[r²SCAN] SrLuCuS₃ (Cmcm): mean atomic volume = 21.1 Å^3/atom; vs observed: volume 21.15 Å³/atom (298 K, diffraction)